First-principles data

[PET-MAD-S 1.6 (machine-learned potential)] InGaN2 [Pmc21], +0.75% uniaxial strain along [010] (remark: without LO-TO splitting): top zone-centre optical mode = 656 1/cm
[PET-OMAD-S (machine-learned potential)] Sr2ScAsO6 [P4/mmm, no. 123]: G_H = 88.94 GPa, E_Hill = 221.0 GPa, stiffness matrix element C11 = 290.1 GPa, stiffness matrix element C12 = 81.23 GPa, stiffness matrix element C13 = 64.37 GPa, stiffness matrix element C33 = 288.9 GPa
[PET-OMAD-S (machine-learned potential)] Ta3Al5 [P4/mmm, no. 123]: frequency of the lowest Γ-point optical mode (negative values denote imaginary frequencies) = 88.53 1/cm
[DFT-PBE] M-YTaO4 [C2/c, no. 15] (remark: doubtful: it includes the strain energy of another functional's geometry): total energy with respect to the P2/c structure = 5.27 meV atom⁻¹
[DFT-PBEsol] WRuO4 [Cmmm, no. 65]: N(E) within ~0.2 eV of E_F = 0.496 states/eV per atom
[PBE+D3(BJ)] ZrWMo2S8 [Pmm2, no. 25], [100] axis strained uniaxially by -2%: cell volume per atom = 18 Å3/atom
[PET-OMat-S (machine-learned potential)] RuNiCu [Fmm2, no. 42]: frequency of the lowest Γ-point optical mode (negative values denote imaginary frequencies) = -119.6 1/cm
[PBE+D3(BJ)] Hf3ZrS8 [P2/m, no. 10]: hole effective mass (harmonic mean over directions) = 0.654 mₑ
[r2SCAN+D4] zinc-blende BeTe: G_H = 43.13 GPa, E_Hill = 104.8 GPa, stiffness matrix element C11 = 103.3 GPa, stiffness matrix element C12 = 40.21 GPa, stiffness matrix element C44 = 53.16 GPa; vs measured: BeTe (F-43m): C11 89 GPa (film, Raman frequencies of folded acoustic phonons)
[DFT (r2SCAN)] Mg2CdCaS4 [Cm, no. 8]: unit cell dimension a = 15.29 Å, lattice constant b = 4.168 Å, length of lattice vector c = 7.180 Å, density = 2.700 g/cm3, mean NN distance = 2.490 Å, conventional unit cell angle β = 117.6 deg
[revPBE] HgBi2 [Fmmm, no. 69]: N(E) within ~0.4 eV of E_F = 0.382 states/eV per atom
[DFT (LDA)] Ta2Mo2O11 [R-3m, no. 166]: computed energy gap = 2.5 eV
[HSE03] LiScFe2O4 [P4/mmm]: total magnetic moment per atom = 0.9 Bohr magnetons per atom
[HSE06@PBE] InGaAl2O6 [R3, no. 146], +3% [11-20] uniaxial strain, lateral dimensions fixed: computed E_g (direct) = 4.226 eV
[DFT (LDA)] HfMo3N4 [P-3m1]: N(E) within ~0.2 eV of E_F = 0.374 states/eV per atom
[AM05] SnGeTe2 [P4/mmm, no. 123], +3% biaxial strain parallel to (001), zero out-of-plane strain: computed energy gap = 0.0 eV
[CHGNet 0.3.0 (machine-learned potential)] EuPd2Ge2 [P4/nmm, no. 129], at 4 gigapascals: cell volume per atom = 19 Å3/atom
[PET-MAD-S 1.6 (machine-learned potential)] NiMoAl10 [P312, no. 149], biaxial ε_∥ = -1.5%, (0001) plane: cell volume per atom = 14 Å3/atom
[DFT-PBE] Li2Sc2SiGe3O12 [P1, no. 1]: average electron effective mass = 0.58 mₑ
[DFT-PBEsol] MgTa2O6 [P42/mnm]: average electron effective mass = 1.65 mₑ
[GFN1-xTB (tight binding)] AlB5N3P3 [Cm, no. 8] (remark: doubtful): average electron effective mass = 1.64 mₑ
[DFT-PBE] Hf4Al2CN [P-3m1, no. 164], -2.4% biaxial strain parallel to (0001), zero out-of-plane strain (remark: doubtful): strain energy per atom = 21.95 meV atom⁻¹
[PBE+D3(BJ)] MgZnGe2O6 [R3, no. 146], [11-20] axis strained uniaxially by -2.4%: strain energy per atom = 4.835 meV atom⁻¹, σ (uniaxial, tension positive) = -6.181 GPa
[DFT-PBE] rock-salt LuS [Fm-3m]: K_0 = 107 GPa